{"formula": "kyawthuite (bismuth antimonate)", "sg": "C2/c", "experiment": "highest zone-centre phonon = 783 cm⁻¹ (powder, Raman)", "xc": "DFT (r2SCAN)", "remark": "without LO-TO splitting", "ω_max(Γ) [1/cm]": 774}